With DFT-PBEsol, we obtain for Ta2O5 (Pmm2) a computed smallest direct gap of 2.617 eV. When Ta2O5 (Amm2) is measured, the band gap is 4.0 eV (powder, diffuse reflectance).
Calculations on TiSi$_2$O$_6$ (No. 21) ((100) biaxial strain, ε$_∥$ = -2.25%, ε$_⊥$ = 0) with optB88-vdW yield a hole mass (harmonic mean over directions) of 1.958 m_e, an energy relative to the unstrained cell of 12.00 meV/atom and a mean in-plane stress, positive in tension of -5.327 GPa.
With PW91, we obtain for TiHf2NbSi8 (Pmm2) an energy of formation of -0.48 eV/atom.
With SevenNet-l3i5 (machine-learned potential), we obtain for titanium scandium oxide (TiScO$_3$) (No. 161) a lowest optical phonon at the zone centre (negative if imaginary) of 165.0 cm⁻¹.
Calculations on aluminum gallium nitride (Al$_7$GaN$_8$) (No. 156) with LAK yield a computed band gap of 4.50 eV.
With DFT (r2SCAN), we obtain for Zn$_2$As$_2$O$_7$ (No. 12) (+2% uniaxial deformation along [010], cell otherwise fixed) a computed smallest direct gap of 3.068 eV.
Calculations on barium lanthanum tantalum oxide (Ba$_2$LaTaO$_6$) (No. 148) with DFT-PBEsol yield a volume of 16.0 Å³/atom.
Calculations on LaSbRu$_2$O$_6$ (No. 155) with SCAN (remark: doubtful: the run may have ended in a false, metastable or unconverged electronic or spin state) yield a net moment of 0.00 μB/atom.
Calculations on Pb$_2$SeTe (No. 156) with GLLB-SC yield a computed band gap of 2.01 eV. As measured, PbSe0.5Te0.5 (alloy, Fm-3m) has a band gap of 0.3 eV (300 K, optical gap).
Calculations on Ag3Au (Cmmm) (on the lattice of Ag3In) with DFT-PBE (remark: doubtful) yield a mean Fermi velocity of 12.88 10⁵ m/s.
With DFT (LDA), we obtain for WMo$_3$S$_4$Te$_4$ (No. 6) (under biaxial strain of +0.5% in the (001) plane) a density of states within about 0.4 eV of the Fermi level of 0.361 states/eV per atom.
Calculations on lithium bismuth niobium oxide (Li$_2$BiNbO$_6$) (No. 38) (-1.5% axial strain in the [010] direction) with PET-OMat-S (machine-learned potential) yield a volume of 15.3 Å³/atom.